Simulation summary

| Compound | Space group | Method | Remark | Calculated energy band gap [eV] | measured |
|---|---|---|---|---|---|
| cubic BAs | F-43m, no. 216 | HSEsol | - | 1.75 | band gap = 1.82 eV (zincblende) |
| ScInS3 | I4_1/amd, no. 141 | HSE | - | 2.42 | - |
| Ag2HgGeSeS3 | Pmn21 | HSE | - | 1.10 | - |
| AgZn2GaSe4 | Cm, no. 8 | G0W0 with spin-orbit coupling | - | 1.06 | - |
| DyCuOSe | P4/nmm, no. 129 | r2SCAN+rVV10 | 4f levels left out | 1.77 | - |
| Sr4Ti3O10 | I4/mmm | DD-r2SCANH with spin-orbit coupling | - | 3.93 | Sr4Ti3O10 (I4/mmm): band gap = 3.39 eV (film, 49.3 nm, in the basal plane, ellipsometry and reflectivity) |
| Li2SrSiTe4 | I-42m | an optimally tuned hybrid with spin-orbit coupling | - | 1.80 | - |
| Sr3Fe2O5 | Immm, no. 71 | r²SCAN | - | 0.82 | - |
| AgCd2BS4 | Pmn21 | HSE | - | 2.65 | - |
| Rb4NaNb5O15 | Pm, no. 6 | HSEsol | - | 3.40 | - |
| AgGa2AsSe2 | I-4m2 | DD-RSH-CAM with spin-orbit coupling | - | 1.09 | - |
| HgGa4Sb4Te | R3m, no. 160 | HSE | - | 0.47 | - |